NaLa2RuO6 (P21/c): calculated and measured properties

Volume: calculated: r2SCAN 13.32 Å³/atom; PBE 13.68 Å³/atom; r2SCAN+rVV10 13.15 Å³/atom | expt.: 13.24 Å³/atom (diffraction)